Computed values

At the PET-OMat-S (machine-learned potential) level, ordered Ge$_{0.5}$Si$_{0.5}$O$_2$ [P2$_1$, No. 4] shows a volume of 15.5 Å³/atom.
At the PBE level, ordered CdS$_{0.5}$Se$_{0.5}$ [P3m1, No. 156] shows an a-axis lattice constant of 4.292 Å, a cell length c of 28.01 Å, a theoretical density of 4.992 g/cm3, an average nearest-neighbor distance of 2.604 Å, a minimum first-shell distance around Cd of 2.572 Å and a largest Cd–ligand distance in the first coordination shell of 2.690 Å.
At the rev-vdW-DF2 level, SSeI$_4$ [Cmmm, No. 65] (at p = 2 GPa) shows a largest I–ligand distance in the first coordination shell of 2.801 Å and a volume change of -10.55 %.
At the PBE level, Pb$_2$Cd$_4$S$_3$Se$_3$ [P3m1, No. 156] (remark: doubtful) shows an orientationally averaged effective hole mass (harmonic average) of 0.828 mₑ.
According to PBEsol, IrNiCuAl3 [Cmcm] has an electronic DOS in a window of about ±0.4 eV centered on the Fermi energy of 0.417 states/eV per atom.
According to SevenNet-l3i5 (machine-learned potential), Y$_3$GaN$_4$ [P-43m, No. 215] has a volume of 16.8 Å³/atom.
According to LAK, ScAlN2 [Cm] (-1.5% uniaxial strain along [001]) has an orientationally averaged effective hole mass (harmonic average) of 1.001 mₑ.
At the SevenNet-0+D3(BJ) (machine-learned potential) level, Ti$_2$PbCaO$_6$ [P4/mmm, No. 123] shows a volume of 11.9 Å³/atom.
According to MACE-MPA-0 (machine-learned potential), NbTa$_2$C$_3$ [Immm, No. 71] has a lowest ω$_{opt}$(Γ) (< 0 if imaginary) of 102.3 cm-1.
According to HSE06@PBE, a freestanding sheet of GeSb$_2$Se$_2$Te$_2$ (remark: doubtful: the step to a band edge, which was taken from another method's bands, may not hold here) has an ionization potential of 5.95 eV.
According to PBE, ScCu2InO4 [P-3m1] (-2% biaxial strain in the (0001) plane) (remark: doubtful) has an orientationally averaged effective hole mass (harmonic average) of 1.348 mₑ.
At the LDA level, Co$_{12}$NbTi$_3$ [Cmmm, No. 65] (-2.25% (010) biaxial strain, out-of-plane dimension fixed) shows an electronic DOS in a window of about ±0.4 eV centered on the Fermi energy of 1.213 states/eV per atom.
According to PET-MAD-S 1.6 (machine-learned potential), AlNaNBr [R3m, No. 160] (at p = 2 GPa) has a volume of 21.5 Å³/atom.
According to PBE, a freestanding sheet of BN (boron nitride) (biaxially strained in plane by -1%) (remark: without LO-TO splitting) has a highest Γ-point phonon frequency of 1396 cm-1.
According to MACE-MPA-0 (machine-learned potential), In$_3$Au$_3$Ti$_2$ [Amm2, No. 38] has a volume of 18.9 Å³/atom.
According to PBEsol, Sn$_2$FeNaO$_6$ [C2/c, No. 15] (+1.6% (001) biaxial strain) (remark: not the ground state) has a total magnetic moment per atom of 0.50 μB per atom.
According to HSE06@PBE, SnHg$_4$GeSe$_8$ [C2, No. 5] ([010] axis strained by +3.6%, remaining dimensions unchanged) has a computed electronic band gap of 0.99 eV.
At the PBE0 level, ordered Sn$_{0.875}$Si$_{0.125}$ [P3m1, No. 156] (-0.75% (10-10) biaxial strain) (remark: doubtful: the step to a band edge, which was taken from another method's bands, may not hold here) shows a computed electronic band gap of 0.52 eV.
According to PBEsol, VZrSr$_2$O$_6$ [P4/mmm, No. 123] (+4.5% (001) biaxial strain, out-of-plane dimension fixed) has a computed electronic band gap of 0.00 eV.
At the PBEsol level, Mg3Pb3Zn2S8 [C2/m] (remark: doubtful: the cell isn't fully relaxed) shows a volume of 20.9 Å³/atom.
At the SevenNet-l3i5 (machine-learned potential) level, Sr2HfZrO6 [P4/m] shows a volume of 14.2 Å³/atom.
At the PBEsol level, Rh [Fm-3m] shows a K$_0$ of 299 GPa. In experiments on it, the bulk modulus is 267 GPa (polycrystal, 298 K).
At the PBE level, fluorite hafnium(IV) oxide (at p = 9 GPa) shows an electron effective mass of 0.83 mₑ.
According to PBEsol, SnHgGa$_2$ [Cm, No. 8] (remark: doubtful) has a Fermi velocity averaged over the Fermi surface of 11.35 10⁵ m/s.
At the PET-OMAD-S (machine-learned potential) level, TiHf$_2$N$_3$ [P-3m1, No. 164] (+3% (0001) biaxial strain) shows a strain-induced change in total energy of 21.98 meV atom⁻¹ and an average in-plane normal stress (+ tensile, − compressive) of 10.80 GPa.
At the PBEsol level, layered hexagonal aluminium nitride [P6$_3$/mmc, No. 194] (initially P63/mmc) shows a K$_0$ of 214 GPa. Measurements on AlN (wurtzite, P63mc) find a bulk modulus of 210 GPa (300 K, adiabatic, derived from single-crystal stiffnesses).
At the PBE level, VScCa$_2$O$_6$ [I4/m, No. 87] (+2% (001) biaxial strain) shows an a-axis lattice constant of 5.554 Å, a cell length c of 7.800 Å, a theoretical density of 3.755 g/cm3, an average nearest-neighbor distance of 2.020 Å, a minimum first-shell distance around O of 1.854 Å and a largest O–ligand distance in the first coordination shell of 2.119 Å.
At the SevenNet-0 (machine-learned potential) level, Al$_2$CaSi$_2$ [P-3m1, No. 164] (+1% (0001) biaxial strain) shows a volume of 21.5 Å³/atom. Experimentally, unstrained Al2CaSi2 (P-3m1) has a volume of 21.11 Å³/atom (diffraction).
According to MACE-MPA-0 (machine-learned potential), Sn$_2$Mn$_3$Ta$_3$ [P-6m2, No. 187] has an E$_{form}$ of 0.11 eV atom⁻¹.
At the EAM (force field) level, PtAgCuAl [Pmmm] (+1% uniaxial strain along [010]) (remark: doubtful: it relaxed to a cell whose proportions differ from the given one's by over 8%) shows a volume of 14.7 Å³/atom.
According to HSE06@PBE, RuZrN$_2$ [R-3m, No. 166] (shear strain of +1.2% between the [0001] and [1-100] directions) has a computed electronic band gap of 1.68 eV.
According to PBE, Ni$_2$PtTiSi$_4$ [Pm, No. 6] (+1.6% (001) biaxial strain) has a volume of 14.2 Å³/atom.